| crystal | symmetry | case | experimental value | method | remark | result |
|---|---|---|---|---|---|---|
| monoclinic HgCs₂Po₂ | C2/m | uniaxial strain ∥ [001]: +1.5%, transverse dimensions constant | - | DFT (PBEsol) | - | energy difference ΔE with respect to the unstrained lattice 0.702 meV per atom; axial stress under uniaxial loading (tensile positive) 0.256 GPa |
| tetragonal ZnHfSc₂ | P4/mmm | - | - | r2SCAN meta-GGA | - | formation energy -0.2 eV atom⁻¹ |
| tetragonal ZnAg₂F₄ | I4̄ | - | - | HISS+SOC | - | volume per atom 21 A^3/atom |
| tetragonal GaCd₂LiS₄ | I4̄2m | - | - | TASK | - | harmonic mean of the directional hole effective masses 0.618 m0 |
| LaAlF6 | R-3 | - | - | SevenNet-l3i5 (machine-learned potential) | - | formation energy -3.9 eV atom⁻¹ |
| tetragonal PbLi₂GeSe₄ | I4̄2m | - | - | MS0 | - | formation energy -0.8 eV atom⁻¹ |
| tetragonal In₂Co | P4/mmm | - | - | MS1 | - | formation energy 0.0 eV atom⁻¹ |
| rhombohedral InB₄NAs₄ | R3m | - | - | r2SCANh | - | computed lowest direct bandgap 0.971 eV |
| K2PbSb2 | Ibam | - | - | DFT (PBEsol) | - | lowest zone-center optical phonon frequency (negative if imaginary) 29.15 cm^-1 |
| tetragonal Zn₄CdSSe₄ | I4̄m2 | - | - | evGW@r2SCAN | - | computed lowest direct bandgap 2.644 eV |
| orthorhombic Mo₅Ti | Cmmm | - | - | DFT (PBEsol) | - | lowest zone-center optical phonon frequency (negative if imaginary) 192.3 cm^-1 |
| KBrCl2 | R-3m | - | - | DFT (PBEsol) | - | lowest zone-center optical phonon frequency (negative if imaginary) 55.58 cm^-1; ε_∞ (isotropic average) 3.435; mean long-wavelength refractive index 1.853; n_e − n_o 0.619 |
| tetragonal AgY₅ | P4/mmm | - | - | SevenNet-0 (machine-learned potential) | without LO-TO splitting | top zone-centre optical mode 129 cm^-1 |
| cubic Al₂RuTi | F4̄3m | P = 12 GPa | - | B1WC | - | computed band-gap energy 1.3 eV |
| monoclinic copper indium selenide | Pm | P = 0.5 GPa | CuInSe2 (I-42d) at ambient pressure: volume 24.26 Å³/atom (diffraction) | r2SCAN+D3(BJ) | - | volume per atom 23 A^3/atom |
| TiCuGa2 | C2/m | - | - | DFT (PBEsol) | - | volume per atom 14 A^3/atom |
| Sn2Ge3S2Se3 | R3m | at 0.5 GPa | - | DFT-LDA | - | volume per atom 22 A^3/atom |
| monoclinic Mg₃LiRbO₄ | Cm | - | - | SevenNet-0+D3(BJ) (machine-learned potential) | - | lowest zone-center optical phonon frequency (negative if imaginary) 87.18 cm^-1 |
| hexagonal InY₂RbS₄ | P6̄m2 | - | - | DFT (PBEsol) | - | lowest zone-center optical phonon frequency (negative if imaginary) 42.72 cm^-1; ε_∞ (isotropic average) 6.559; mean long-wavelength refractive index 2.561; n_e − n_o -0.163 |
| ZnAl2SnP4 | I-42m | - | - | r2SCAN meta-GGA | without LO-TO splitting | top zone-centre optical mode 426 cm^-1 |
| RbGaF4 | P4/mmm | - | - | DFT (PBEsol) | doubtful | harmonic mean of the directional hole effective masses 3.801 m0 |
| monoclinic TaHfTiGe₆ | P2 | P = 4.5 GPa | - | r2SCAN meta-GGA | - | computed band-gap energy 0.0 eV |
| monoclinic Zn₂HgBeMg₂S₆ | C2 | - | - | PET-OMAD-S (machine-learned potential) | - | volume per atom 20 A^3/atom |
| orthorhombic NbW₂ | Cmcm | - | - | HISS+SOC | - | electronic density of states near the Fermi level (within about 0.2 eV) 0.346 states/eV per atom |
| cubic InCa₃O | Pm3̄m | - | - | MACE-MPA-0 (machine-learned potential) | - | lowest zone-center optical phonon frequency (negative if imaginary) 94.05 cm^-1 |
| tetragonal GaMg₂AgO₄ | I4̄2m | - | - | DFT (PBEsol) | - | single-crystal elastic constant C13 106.3 GPa; single-crystal elastic constant C33 126.1 GPa; single-crystal elastic constant C44 49.84 GPa; ν (Hill average) 0.368; longitudinal sound velocity v_l (polycrystalline) 5.881 km/s; transverse elastic wave velocity in the polycrystal 2.688 km/s |
| Zr2BC | Amm2 | - | - | N12 | - | volume per atom 12 A^3/atom |
| rhombohedral SnAu₅ | R32 | - | - | DFT-LDA | - | electronic density of states near the Fermi level (within about 0.2 eV) 0.286 states/eV per atom |
| HgZnSeTe | P3m1 | - | - | HSE06 hybrid DFT | doubtful: it includes the strain energy of another functional's geometry | formation energy -0.5 eV atom⁻¹ |
| cubic Ba₃GeO₅ | P4̄3m | - | - | MACE-MPA-0 (machine-learned potential) | - | modulus of rigidity (Hill average) 24.61 GPa; Young's modulus (Voigt–Reuss–Hill average) 65.85 GPa; single-crystal elastic constant C11 91.46 GPa; single-crystal elastic constant C12 55.81 GPa; single-crystal elastic constant C44 30.55 GPa; ν (Hill average) 0.338 |
| tetragonal Li₂SrO₂ | I4₁/amd | - | - | SevenNet-l3i5 (machine-learned potential) | - | volume per atom 14 A^3/atom |
| cubic PdTa₆Sb | Pm3̄ | - | - | r2SCAN meta-GGA | - | volume per atom 18 A^3/atom |